DFT results

When Pd₅AuAs (No. 123) is calculated with DFT (r2SCAN), the mass density is 11.95 g cm⁻³, the mean NN distance is 2.580 Å, the lattice parameter along the a axis is 3.994 Å, the c-axis length is 7.003 Å and the average distance from the Au site to its 12 nearest neighbors is 2.838 Å.
We ran DFT (r2SCAN) on Ca₂Sb₂O₇ (No. 12) and found that its mass density is 4.078 g cm⁻³, its mean NN distance is 1.952 Å, its lattice parameter along the a axis is 6.711 Å, its b is 9.929 Å, its c-axis length is 5.424 Å and its conventional unit cell angle β is 100.9 degrees.
When Ag₂CuAu₃ (No. 12) is calculated with DFT (PBEsol) (remark: doubtful), the mass density is 15.07 g cm⁻³.
When ordered FrMnBr₀.₅Cl₂.₅ (No. 38) is calculated with hybrid DFT (HSE06) (remark: not the ground state), the mass density is 4.225 g cm⁻³, the mean NN distance is 2.807 Å, the lattice parameter along the a axis is 6.383 Å, the b is 7.609 Å, the c-axis length is 13.16 Å and the mean bond length at the Cl site for 2-fold coordination is 2.545 Å.
We ran DFT (r2SCAN) on AlAuSe₂ (No. 122) and found that its mass density is 6.547 g cm⁻³, its mean NN distance is 2.458 Å, its lattice parameter along the a axis is 5.897 Å, its c-axis length is 11.14 Å and its average distance from the Au site to its 4 nearest neighbors is 2.619 Å.
We ran DFT (r2SCAN) on spinel Sn₃N₄ and found that its mass density is 7.419 g cm⁻³, its mean NN distance is 2.121 Å and its d_avg (Sn site to first-shell neighbours) is 2.160 Å. In the lab, Sn3N4 (Fd-3m) shows a density of 7.42 g/cm³ (γ, spinel).
We ran DFT (r2SCAN) on MgZrAu2 (P63/mmc) and found that its mass density is 10.99 g cm⁻³, its mean NN distance is 2.766 Å, its lattice parameter along the a axis is 4.564 Å, its c-axis length is 8.530 Å and its average distance from the Zr site to its 8 nearest neighbors is 2.955 Å.
We ran DFT (PBEsol) on LaNiB2 (Amm2) and found that its mass density is 6.066 g cm⁻³, its mean NN distance is 2.008 Å, its lattice parameter along the a axis is 4.151 Å, its b is 4.835 Å, its c-axis length is 5.980 Å and its average distance from the La site to its 14 nearest neighbors is 3.015 Å.
When RaSrBiAsO6 (R3) is calculated with hybrid DFT (HSE06), the mass density is 8.071 g cm⁻³, the mean NN distance is 2.077 Å, the lattice parameter along the a axis is 5.894 Å, the c-axis length is 14.23 Å and the average distance from the Ra site to its 9 nearest neighbors is 2.894 Å.
When YLuZr (P3m1) is calculated with DFT (PBEsol), the mass density is 7.465 g cm⁻³, the mean NN distance is 3.232 Å, the lattice parameter along the a axis is 3.331 Å, the c-axis length is 8.220 Å and the average distance from the Lu site to its 12 nearest neighbors is 3.358 Å.
When ordered LiCaP₀.₅As₀.₅ (No. 187) is calculated with DFT (r2SCAN), the mass density is 2.770 g cm⁻³, the mean NN distance is 2.687 Å, the lattice parameter along the a axis is 4.303 Å, the c-axis length is 7.474 Å and the average distance from the Ca site to its 12 nearest neighbors is 3.109 Å.
We ran DFT (PBEsol) on CsRb2Br3F6 (C2/m) and found that its mass density is 3.226 g cm⁻³, its mean NN distance is 2.200 Å, its lattice parameter along the a axis is 8.082 Å, its b is 13.99 Å, its c-axis length is 6.556 Å and its conventional unit cell angle β is 114.1 degrees.
We ran hybrid DFT (HSE06) on SrRuZnH6 (R3m) and found that its mass density is 4.441 g cm⁻³, its mean NN distance is 1.796 Å, its lattice parameter along the a axis is 4.768 Å, its c-axis length is 14.82 Å and its average distance from the Zn site to its 9 nearest neighbors is 2.311 Å.
When ordered Sc₀.₆Ga₀.₄N (No. 166) is calculated with DFT (r2SCAN), the mass density is 5.412 g cm⁻³, the mean NN distance is 2.182 Å, the lattice parameter along the a axis is 3.126 Å, the c-axis length is 37.45 Å and the average distance from the Ga site to its 6 nearest neighbors is 2.158 Å.
When MgGePAs (No. 24) is calculated with DFT (r2SCAN), the mass density is 3.613 g cm⁻³, the mean NN distance is 2.418 Å, the lattice parameter along the a axis is 5.819 Å, the b is 5.899 Å, the c-axis length is 10.86 Å and the average distance from the Ge site to its 4 nearest neighbors is 2.385 Å.
When TiSnSe₂Te₂ (No. 10) is calculated with rVV10, the mass density is 5.617 g cm⁻³, the mean NN distance is 2.698 Å, the lattice parameter along the a axis is 6.403 Å, the b is 3.847 Å, the c-axis length is 6.964 Å and the conventional unit cell angle β is 92.41 degrees.
When Cu₂SiSeTe₂ (No. 36) is calculated with DFT (r2SCAN), the mass density is 5.608 g cm⁻³, the mean NN distance is 2.431 Å, the lattice parameter along the a axis is 12.33 Å, the b is 7.023 Å, the c-axis length is 6.695 Å and the average distance from the Si site to its 4 nearest neighbors is 2.459 Å.
We ran DFT (r2SCAN) on Ag4SrAs2 (R-3m) and found that its mass density is 7.560 g cm⁻³, its mean NN distance is 2.766 Å, its lattice parameter along the a axis is 4.576 Å, its c-axis length is 24.30 Å and its d_avg (Ag site to first-shell neighbours) is 2.872 Å. Measurements on it find a = 4.556 Å (single crystal, single-crystal X-ray diffraction).
When PbCd3Se2S2 (C2) is calculated with DFT (r2SCAN), the mass density is 5.509 g cm⁻³, the mean NN distance is 2.610 Å, the lattice parameter along the a axis is 13.49 Å, the b is 5.874 Å, the c-axis length is 6.300 Å and the conventional unit cell angle β is 112.2 degrees.
When HfRbCsCl₄Br₂ (No. 119) is calculated with hybrid DFT (HSE06), the mass density is 3.768 g cm⁻³, the mean NN distance is 2.788 Å, the lattice parameter along the a axis is 7.580 Å, the c-axis length is 10.71 Å, the mean bond length at the Rb site for 12-fold coordination is 3.794 Å and the mean bond length at the Cs site for 12-fold coordination is 3.794 Å.
We ran DFT (r2SCAN) on SnSc₂Mg (No. 123) and found that its mass density is 4.355 g cm⁻³, its mean NN distance is 3.130 Å, its lattice parameter along the a axis is 4.539 Å, its c-axis length is 4.310 Å and its average distance from the Sn site to its 12 nearest neighbors is 3.157 Å.
We ran DFT (r2SCAN) on RuMn₃ (No. 221) (remark: doubtful: a missing or small moment may come from starting with too little spin, or none) and found that its mass density is 9.760 g cm⁻³, its mean NN distance is 2.520 Å and its average distance from the Ru site to its 12 nearest neighbors is 2.520 Å.
We ran DFT (r2SCAN) on hcp Rb (No. 194) and found that its mass density is 1.486 g cm⁻³, its mean NN distance is 5.128 Å, its lattice parameter along the a axis is 5.128 Å and its shortest Rb–X distance (X any atom) is 5.128 Å. Experimentally, Rb (cubic, Im-3m) has a density of 1.53 g/cm³.
When Cd₃BeS₂Se₂ (No. 160) is calculated with DFT (r2SCAN), the mass density is 6.015 g cm⁻³, the mean NN distance is 2.652 Å, the lattice parameter along the a axis is 3.786 Å, the c-axis length is 37.91 Å and the average distance from the Be site to its 6 nearest neighbors is 2.530 Å.
We ran DFT (r2SCAN) on Zn₂SO (No. 115) and found that its mass density is 4.859 g cm⁻³, its mean NN distance is 2.094 Å, its mean bond length at the S site for 4-fold coordination is 2.284 Å and its mean bond length at the O site for 4-fold coordination is 2.031 Å.
When TaPdS2 (R-3m) is calculated with DFT (PBEsol), the mass density is 8.514 g cm⁻³, the mean NN distance is 2.313 Å, the lattice parameter along the a axis is 3.196 Å, the c-axis length is 23.25 Å and the average distance from the Ta site to its 6 nearest neighbors is 2.447 Å.
When Mg3Ir2RhSn3 (P-62m) is calculated with DFT (r2SCAN), the mass density is 9.460 g cm⁻³, the mean NN distance is 2.755 Å, the lattice parameter along the a axis is 7.538 Å, the c-axis length is 3.269 Å and the average distance from the Sn site to its 12 nearest neighbors is 2.969 Å.
When Rh₂NbW₅ (No. 115) is calculated with DFT (r2SCAN), the mass density is 16.13 g cm⁻³, the mean NN distance is 2.570 Å, the lattice parameter along the a axis is 5.007 Å, the c-axis length is 5.000 Å and the average distance from the W site to its 14 nearest neighbors is 2.908 Å.
We ran DFT (r2SCAN) on Pt₅Mo (No. 65) and found that its mass density is 19.43 g cm⁻³, its mean NN distance is 2.730 Å, its lattice parameter along the a axis is 3.905 Å, its b is 11.86 Å, its c-axis length is 3.954 Å and its average distance from the Pt site to its 12 nearest neighbors is 2.791 Å.
We ran DFT (r2SCAN) on PbCsSe₃ (No. 2) and found that its mass density is 4.955 g cm⁻³, its mean NN distance is 2.774 Å, its lattice parameter along the a axis is 7.324 Å, its b is 7.748 Å, its c-axis length is 8.325 Å and its average distance from the Pb site to its 5 nearest neighbors is 3.040 Å.
When ordered HgIn₀.₅Al₀.₅F₂ (No. 1) is calculated with DFT (PBEsol) (remark: doubtful), the mass density is 5.636 g cm⁻³, the lattice parameter along the a axis is 5.129 Å and the b is 5.625 Å.
When NbVB2 (Amm2) is calculated with DFT (r2SCAN), the mass density is 6.693 g cm⁻³, the mean NN distance is 2.072 Å, the lattice parameter along the a axis is 3.067 Å, the b is 3.177 Å, the c-axis length is 8.426 Å and the average distance from the V site to its 7 nearest neighbors is 2.338 Å.